Calculated properties

r2SCAN+rVV10 gives ZnMn2Te4 [Fd-3m, no. 227] (remark: metallic, and in good metals electrons carry most of the heat) a κe at 300 K (Wiedemann–Franz, PBEsol) of 10 W m⁻¹ K⁻¹, a K/μ of 3.43, a longitudinal acoustic velocity of 3.51 km/s, a S-wave velocity VS of 1.61 km/s, a vm of 1.82 km/s, a Debye temperature of 180 K and a minimum lattice contribution to the thermal conductivity of 0.42 W m⁻¹ K⁻¹.
r2SCAN gives VMo6 [R-3m, no. 166] (remark: metallic, and in good metals electrons carry most of the heat) an electronic part of the thermal conductivity at 300 K derived from the electrical resistivity via the W–F law of 120 W m⁻¹ K⁻¹, a K/μ of 2.23, a longitudinal acoustic velocity of 6.57 km/s, a S-wave velocity VS of 3.48 km/s, a vm of 3.89 km/s, a Debye temperature of 467 K and a minimum lattice contribution to the thermal conductivity of 1.2 W m⁻¹ K⁻¹.
r2SCAN gives CaY2AlO [P4/mmm, no. 123] (remark: metallic, and in good metals electrons carry most of the heat) an electronic part of the thermal conductivity at 300 K derived from the electrical resistivity via the W–F law of 26 W m⁻¹ K⁻¹, a K/μ of 1.36, a longitudinal acoustic velocity of 6.17 km/s, a S-wave velocity VS of 3.75 km/s, a vm of 4.15 km/s, a Debye temperature of 446 K and a minimum lattice contribution to the thermal conductivity of 0.99 W m⁻¹ K⁻¹.
r2SCAN gives ScGe3 [Cmcm] (remark: metallic, and in good metals electrons carry most of the heat) an electronic part of the thermal conductivity at 300 K derived from the electrical resistivity via the W–F law of 35 W m⁻¹ K⁻¹, a K/μ of 1.41, a longitudinal acoustic velocity of 5.33 km/s, a S-wave velocity VS of 3.22 km/s, a vm of 3.56 km/s, a Debye temperature of 401 K and a minimum lattice contribution to the thermal conductivity of 0.94 W m⁻¹ K⁻¹.
r2SCAN gives Cu2Si [P-62m] (remark: metallic, and in good metals electrons carry most of the heat) an electronic part of the thermal conductivity at 300 K derived from the electrical resistivity via the W–F law of 45 W m⁻¹ K⁻¹, a K/μ of 3.56, a longitudinal acoustic velocity of 5.40 km/s, a S-wave velocity VS of 2.44 km/s, a vm of 2.75 km/s, a Debye temperature of 358 K and a minimum lattice contribution to the thermal conductivity of 1.1 W m⁻¹ K⁻¹.
r2SCAN gives GdNiAl [P-62m] (remark: metallic, and in good metals electrons carry most of the heat) a κe at 300 K (Wiedemann–Franz, PBEsol) of 15 W m⁻¹ K⁻¹, a K/μ of 2.44, a longitudinal acoustic velocity of 4.45 km/s, a S-wave velocity VS of 2.29 km/s, a vm of 2.56 km/s, a Debye temperature of 289 K and a minimum lattice contribution to the thermal conductivity of 0.72 W m⁻¹ K⁻¹.
r2SCAN gives Ho2Pd2Pb [P4/mbm, no. 127] (remark: metallic, and in good metals electrons carry most of the heat) an electronic part of the thermal conductivity at 300 K derived from the electrical resistivity via the W–F law of 27 W m⁻¹ K⁻¹, a K/μ of 2.87, a longitudinal acoustic velocity of 3.47 km/s, a S-wave velocity VS of 1.69 km/s, a vm of 1.90 km/s, a Debye temperature of 202 K and a minimum lattice contribution to the thermal conductivity of 0.49 W m⁻¹ K⁻¹.
r2SCAN gives LaMgIr2Ge2 [P-3m1] (remark: metallic, and in good metals electrons carry most of the heat) an electronic part of the thermal conductivity at 300 K derived from the electrical resistivity via the W–F law of 25 W m⁻¹ K⁻¹, a K/μ of 5.64, a longitudinal acoustic velocity of 3.92 km/s, a S-wave velocity VS of 1.49 km/s, a vm of 1.69 km/s, a Debye temperature of 188 K and a minimum lattice contribution to the thermal conductivity of 0.54 W m⁻¹ K⁻¹.
r2SCAN predicts that TaNi3Al2 [P4/mmm, no. 123] (remark: metallic, and in good metals electrons carry most of the heat) has an electronic part of the thermal conductivity at 300 K derived from the electrical resistivity via the W–F law of 55 W m⁻¹ K⁻¹, a K/μ of 2.65, a longitudinal acoustic velocity of 5.66 km/s, a S-wave velocity VS of 2.83 km/s, a vm of 3.18 km/s, a Debye temperature of 408 K and a minimum lattice contribution to the thermal conductivity of 1.2 W m⁻¹ K⁻¹.
r2SCAN predicts that LaMgIrGe2 [I-4m2, no. 119] (remark: metallic, and in good metals electrons carry most of the heat) has an electronic part of the thermal conductivity at 300 K derived from the electrical resistivity via the W–F law of 22 W m⁻¹ K⁻¹, a K/μ of 1.79, a longitudinal acoustic velocity of 4.71 km/s, a S-wave velocity VS of 2.66 km/s, a vm of 2.96 km/s, a Debye temperature of 327 K and a minimum lattice contribution to the thermal conductivity of 0.77 W m⁻¹ K⁻¹.
r2SCAN predicts that TaV3Mo4 [Pmmm, no. 47] (remark: metallic, and in good metals electrons carry most of the heat) has an electronic part of the thermal conductivity at 300 K derived from the electrical resistivity via the W–F law of 110 W m⁻¹ K⁻¹, a K/μ of 3.43, a longitudinal acoustic velocity of 5.73 km/s, a S-wave velocity VS of 2.63 km/s, a vm of 2.96 km/s, a Debye temperature of 358 K and a minimum lattice contribution to the thermal conductivity of 1.0 W m⁻¹ K⁻¹.
r2SCAN predicts that La4RhIn12 [Im-3m, no. 229] (remark: metallic, and in good metals electrons carry most of the heat) has an electronic part of the thermal conductivity at 300 K derived from the electrical resistivity via the W–F law of 25 W m⁻¹ K⁻¹, a K/μ of 1.58, a longitudinal acoustic velocity of 3.90 km/s, a S-wave velocity VS of 2.28 km/s, a vm of 2.53 km/s, a Debye temperature of 255 K and a minimum lattice contribution to the thermal conductivity of 0.54 W m⁻¹ K⁻¹.
r2SCAN gives TaNiRuCu [Pmmm] (remark: metallic, and in good metals electrons carry most of the heat) an electronic part of the thermal conductivity at 300 K derived from the electrical resistivity via the W–F law of 54 W m⁻¹ K⁻¹, a K/μ of 2.24, a longitudinal acoustic velocity of 5.49 km/s, a S-wave velocity VS of 2.90 km/s, a vm of 3.25 km/s, a Debye temperature of 409 K and a minimum lattice contribution to the thermal conductivity of 1.1 W m⁻¹ K⁻¹.
r2SCAN predicts that Co5Pt4 [I4/mmm, no. 139] (remark: metallic, and in good metals electrons carry most of the heat) has a κe at 300 K (Wiedemann–Franz, PBEsol) of 120 W m⁻¹ K⁻¹, a K/μ of 2.92, a longitudinal acoustic velocity of 4.70 km/s, a S-wave velocity VS of 2.28 km/s, a vm of 2.56 km/s, a Debye temperature of 323 K and a minimum lattice contribution to the thermal conductivity of 0.93 W m⁻¹ K⁻¹.
r2SCAN gives PrRhGe3 [I4mm] (remark: metallic, and in good metals electrons carry most of the heat) an electronic part of the thermal conductivity at 300 K derived from the electrical resistivity via the W–F law of 27 W m⁻¹ K⁻¹, a K/μ of 2.21, a longitudinal acoustic velocity of 4.69 km/s, a S-wave velocity VS of 2.49 km/s, a vm of 2.78 km/s, a Debye temperature of 307 K and a minimum lattice contribution to the thermal conductivity of 0.74 W m⁻¹ K⁻¹.
r2SCAN gives HfTi5C5 [C2/m] (remark: metallic, and in good metals electrons carry most of the heat) an electronic part of the thermal conductivity at 300 K derived from the electrical resistivity via the W–F law of 23 W m⁻¹ K⁻¹, a K/μ of 1.35, a longitudinal acoustic velocity of 8.38 km/s, a S-wave velocity VS of 5.12 km/s, a vm of 5.65 km/s, a Debye temperature of 744 K and a minimum lattice contribution to the thermal conductivity of 2.0 W m⁻¹ K⁻¹.
r2SCAN predicts that HfRh2Cu [P4/mmm, no. 123] (remark: metallic, and in good metals electrons carry most of the heat) has an electronic part of the thermal conductivity at 300 K derived from the electrical resistivity via the W–F law of 34 W m⁻¹ K⁻¹, a K/μ of 2.35, a longitudinal acoustic velocity of 5.07 km/s, a S-wave velocity VS of 2.64 km/s, a vm of 2.96 km/s, a Debye temperature of 360 K and a minimum lattice contribution to the thermal conductivity of 0.97 W m⁻¹ K⁻¹.
r2SCAN gives β-WP2 (remark: metallic, and in good metals electrons carry most of the heat) an electronic part of the thermal conductivity at 300 K derived from the electrical resistivity via the W–F law of 22 W m⁻¹ K⁻¹, a K/μ of 1.37, a longitudinal acoustic velocity of 6.51 km/s, a S-wave velocity VS of 3.96 km/s, a vm of 4.37 km/s, a Debye temperature of 530 K and a minimum lattice contribution to the thermal conductivity of 1.3 W m⁻¹ K⁻¹. As measured, WP2 (Cmc21) has a Debye temperature of 564 K (orthorhombic Cmc2_1, single crystal, calorimetric, heat capacity).
r2SCAN gives LaZnSi [P63/mmc] (remark: metallic, and in good metals electrons carry most of the heat) an electronic part of the thermal conductivity at 300 K derived from the electrical resistivity via the W–F law of 13 W m⁻¹ K⁻¹, a K/μ of 1.31, a longitudinal acoustic velocity of 5.37 km/s, a S-wave velocity VS of 3.30 km/s, a vm of 3.64 km/s, a Debye temperature of 384 K and a minimum lattice contribution to the thermal conductivity of 0.83 W m⁻¹ K⁻¹.
r2SCAN gives LaY2Al9 [R-3m, no. 166] (remark: metallic, and in good metals electrons carry most of the heat) an electronic part of the thermal conductivity at 300 K derived from the electrical resistivity via the W–F law of 22 W m⁻¹ K⁻¹, a K/μ of 1.76, a longitudinal acoustic velocity of 6.08 km/s, a S-wave velocity VS of 3.45 km/s, a vm of 3.84 km/s, a Debye temperature of 421 K and a minimum lattice contribution to the thermal conductivity of 0.98 W m⁻¹ K⁻¹.
r2SCAN predicts that Sc2TiAlC [P4/mmm] (remark: metallic, and in good metals electrons carry most of the heat) has an electronic part of the thermal conductivity at 300 K derived from the electrical resistivity via the W–F law of 25 W m⁻¹ K⁻¹, a K/μ of 1.21, a longitudinal acoustic velocity of 8.55 km/s, a S-wave velocity VS of 5.36 km/s, a vm of 5.91 km/s, a Debye temperature of 686 K and a minimum lattice contribution to the thermal conductivity of 1.6 W m⁻¹ K⁻¹.
r2SCAN gives Ti3CuO [Cmcm, no. 63] (remark: metallic, and in good metals electrons carry most of the heat) an electronic part of the thermal conductivity at 300 K derived from the electrical resistivity via the W–F law of 8.3 W m⁻¹ K⁻¹, a K/μ of 1.84, a longitudinal acoustic velocity of 7.21 km/s, a S-wave velocity VS of 4.05 km/s, a vm of 4.51 km/s, a Debye temperature of 571 K and a minimum lattice contribution to the thermal conductivity of 1.5 W m⁻¹ K⁻¹.
r2SCAN gives Sc2IrSn [P4/mmm, no. 123] (remark: metallic, and in good metals electrons carry most of the heat) an electronic part of the thermal conductivity at 300 K derived from the electrical resistivity via the W–F law of 25 W m⁻¹ K⁻¹, a K/μ of 2.43, a longitudinal acoustic velocity of 4.33 km/s, a S-wave velocity VS of 2.23 km/s, a vm of 2.50 km/s, a Debye temperature of 276 K and a minimum lattice contribution to the thermal conductivity of 0.67 W m⁻¹ K⁻¹.
r2SCAN gives Hf4Al2CN [P-3m1] (remark: metallic, and in good metals electrons carry most of the heat) an electronic part of the thermal conductivity at 300 K derived from the electrical resistivity via the W–F law of 30 W m⁻¹ K⁻¹, a K/μ of 1.36, a longitudinal acoustic velocity of 5.46 km/s, a S-wave velocity VS of 3.32 km/s, a vm of 3.67 km/s, a Debye temperature of 433 K and a minimum lattice contribution to the thermal conductivity of 1.1 W m⁻¹ K⁻¹.
r2SCAN gives CaRh2GaSi [I4mm, no. 107] (remark: metallic, and in good metals electrons carry most of the heat) an electronic part of the thermal conductivity at 300 K derived from the electrical resistivity via the W–F law of 49 W m⁻¹ K⁻¹, a K/μ of 1.92, a longitudinal acoustic velocity of 5.39 km/s, a S-wave velocity VS of 2.99 km/s, a vm of 3.33 km/s, a Debye temperature of 383 K and a minimum lattice contribution to the thermal conductivity of 0.94 W m⁻¹ K⁻¹.
r2SCAN predicts that Y4SbS3 [Cmmm] (remark: metallic, and in good metals electrons carry most of the heat) has an electronic part of the thermal conductivity at 300 K derived from the electrical resistivity via the W–F law of 15 W m⁻¹ K⁻¹, a K/μ of 1.70, a longitudinal acoustic velocity of 5.51 km/s, a S-wave velocity VS of 3.16 km/s, a vm of 3.51 km/s, a Debye temperature of 366 K and a minimum lattice contribution to the thermal conductivity of 0.81 W m⁻¹ K⁻¹.
r2SCAN predicts that Ba2Ga7Sn [P-4m2] (remark: metallic, and in good metals electrons carry most of the heat) has an electronic part of the thermal conductivity at 300 K derived from the electrical resistivity via the W–F law of 40 W m⁻¹ K⁻¹, a K/μ of 1.63, a longitudinal acoustic velocity of 3.88 km/s, a S-wave velocity VS of 2.26 km/s, a vm of 2.50 km/s, a Debye temperature of 260 K and a minimum lattice contribution to the thermal conductivity of 0.57 W m⁻¹ K⁻¹.
r2SCAN predicts that cubic ZrC (remark: metallic, and in good metals electrons carry most of the heat) has an electronic part of the thermal conductivity at 300 K derived from the electrical resistivity via the W–F law of 40 W m⁻¹ K⁻¹, a K/μ of 1.34, a longitudinal acoustic velocity of 8.37 km/s, a S-wave velocity VS of 5.12 km/s, a vm of 5.65 km/s, a Debye temperature of 714 K and a minimum lattice contribution to the thermal conductivity of 1.9 W m⁻¹ K⁻¹. As measured, it has a longitudinal speed of sound of 8.24 km/s (298 K) and a Debye temperature of 649 K (NaCl type, calorimetric).
r2SCAN gives Nb4NiP [P4/mcc, no. 124] (remark: metallic, and in good metals electrons carry most of the heat) an electronic part of the thermal conductivity at 300 K derived from the electrical resistivity via the W–F law of 10 W m⁻¹ K⁻¹, a K/μ of 1.94, a longitudinal acoustic velocity of 6.52 km/s, a S-wave velocity VS of 3.61 km/s, a vm of 4.02 km/s, a Debye temperature of 479 K and a minimum lattice contribution to the thermal conductivity of 1.2 W m⁻¹ K⁻¹.
r2SCAN predicts that Zr3S [Cmcm, no. 63] (remark: metallic, and in good metals electrons carry most of the heat) has an electronic part of the thermal conductivity at 300 K derived from the electrical resistivity via the W–F law of 11 W m⁻¹ K⁻¹, a K/μ of 2.10, a longitudinal acoustic velocity of 5.58 km/s, a S-wave velocity VS of 3.01 km/s, a vm of 3.36 km/s, a Debye temperature of 371 K and a minimum lattice contribution to the thermal conductivity of 0.89 W m⁻¹ K⁻¹.
r2SCAN+rVV10 predicts that La3SeS2 [P-3m1, no. 164] (remark: metallic, and in good metals electrons carry most of the heat) has a charge-carrier thermal conductivity LσT at 300 K calculated with r²SCAN of 29 W m⁻¹ K⁻¹, a K/μ of 2.09, a longitudinal acoustic velocity of 4.80 km/s, a S-wave velocity VS of 2.59 km/s, a vm of 2.89 km/s, a Debye temperature of 290 K and a minimum lattice contribution to the thermal conductivity of 0.63 W m⁻¹ K⁻¹.
r2SCAN gives hexagonal VB2 (remark: metallic, and in good metals electrons carry most of the heat) an electronic part of the thermal conductivity at 300 K derived from the electrical resistivity via the W–F law of 91 W m⁻¹ K⁻¹, a K/μ of 1.16, a longitudinal acoustic velocity of 11.1 km/s, a S-wave velocity VS of 7.03 km/s, a vm of 7.74 km/s, a Debye temperature of 1164 K and a minimum lattice contribution to the thermal conductivity of 3.6 W m⁻¹ K⁻¹. In experiments on it, the Debye temperature is 693 K (calorimetric, low-temperature heat capacity).